[SevenNet-0 (machine-learned potential)] AgSrSH (P4/nmm) (remark: doubtful: it relaxed to a cell whose proportions differ from the given one's by over 8%): average volume per atom = 18 Å³/atom
[PET-OMat-S (machine-learned potential)] Ge₄S₅Te₃ (Cm) (remark: doubtful: it relaxed to a cell whose proportions differ from the given one's by over 8%): average volume per atom = 24 Å³/atom
[PBEsol] theta-TaN (P-6m2): average volume per atom = 11 Å³/atom [experiment: volume 10.78 Å³/atom (diffraction)]
[PET-OMAD-S+D3(BJ) (machine-learned potential)] GaInSe₂ (P3̄m1): average volume per atom = 25 Å³/atom